r2SCAN meta-GGA run on ordered NiGe0.125Si0.875 [P-1, No. 2] finished: average volume per atom = 12.1 Å^3/atom
r2SCAN meta-GGA run on Ta2BaK2O7 [I4/mmm, No. 139] finished: average volume per atom = 14.7 Å^3/atom
r²SCAN+rVV10 run on trigonal Se [P3121] finished: average volume per atom = 26.9 Å^3/atom [lab value: volume = 26.10 Å³/atom (diffraction)]
r²SCAN+rVV10 run on Li2CaO2 [P-3m1] finished: average volume per atom = 10.3 Å^3/atom
r2SCAN meta-GGA run on AlAg2BO4 [I-4, No. 82] finished: average volume per atom = 10.9 Å^3/atom
r2SCAN meta-GGA run on SiO2 [C2/m] finished: average volume per atom = 18.9 Å^3/atom [lab value: volume = 20.74 Å³/atom (diffraction)]
r2SCAN meta-GGA run on KClO4 [Pnma] finished: average volume per atom = 14.9 Å^3/atom [lab value: volume = 14.80 Å³/atom (120 K, diffraction)]
r²SCAN+rVV10 run on ThTl2Te3 [C2/m, No. 12] finished: average volume per atom = 36.9 Å^3/atom
HSE06 hybrid DFT run on FeGd3O6 [Cmc21, No. 36] finished: average volume per atom = 13.9 Å^3/atom
r²SCAN+rVV10 run on InAsTe3 [Cm] finished: average volume per atom = 29.8 Å^3/atom
HSE06 hybrid DFT run on Y5KS8 [C2/m, No. 12] finished: average volume per atom = 26.9 Å^3/atom
r2SCAN meta-GGA run on GaZn3Sr4 [Pm, No. 6] finished: average volume per atom = 31.3 Å^3/atom
r²SCAN+rVV10 run on chalcopyrite AgInSe2 [I-42d] finished: average volume per atom = 27.6 Å^3/atom [lab value: volume = 27.27 Å³/atom (diffraction)]
r2SCAN meta-GGA run on Ir2LiO6 [P321, No. 150] finished: average volume per atom = 9.7 Å^3/atom
r2SCAN meta-GGA run on 2H-ScCuO2 finished: average volume per atom = 12.7 Å^3/atom [lab value: volume = 12.77 Å³/atom (50 K, diffraction)]
r2SCAN meta-GGA run on AlI3 [C2/m, No. 12] finished: average volume per atom = 46.2 Å^3/atom [lab value: AlI3 (P21/c): volume = 41.17 Å³/atom (diffraction)]